DFT results

Task: estimate the WC result for HfZrC2 (space group P3m1).
Answer: density of states within about 0.4 eV of the Fermi level 0.176 states/eV per atom

Q: What does r2SCANh give for NaCuSe (space group P63/mmc, No. 194)?
A: The volume is 19.7 Å³/atom.
In experiments on NaCuSe (P4/nmm), the volume is 19.11 Å³/atom (diffraction).

Task: estimate the EAM (force field) result for Fe7Ni (space group Pmmm, No. 47) (-0.75% biaxial strain in the (001) plane).
Answer: volume 11.3 Å³/atom

Q: What does hybrid DFT (HSE06) give for Rb3TaTe4 (space group I-43m, No. 217) (+2.4% biaxial strain in the (001) plane)?
A: The volume is 46.2 Å³/atom.

Task: estimate the DFT (r2SCAN) result for RbTlZn2Bi2 (space group P-3m1, No. 164).
Answer: volume 33.3 Å³/atom

Q: What does r2SCAN+rVV10 give for Ta4Mo2C3 (space group P3m1, No. 156)?
A: The formation energy is -0.54 eV/atom.

Q: What does DFT (PBEsol) give for Li3Ge (space group Fm-3m, No. 225)?
A: The density of states within about 0.2 eV of the Fermi level is 0.324 states/eV per atom, the mean Fermi velocity is 7.672 10⁵ m/s, the shear modulus (Hill average) is 25.49 GPa, the Young's modulus (Hill average) is 61.45 GPa, the elastic constant C11 is 48.22 GPa and the elastic constant C12 is 28.05 GPa.

Task: estimate the DFT (r2SCAN) result for TaMo15 (space group Pm-3m) (+1% biaxial strain in the (001) plane) (remark: doubtful).
Answer: energy relative to the unstrained cell 5.702 meV/atom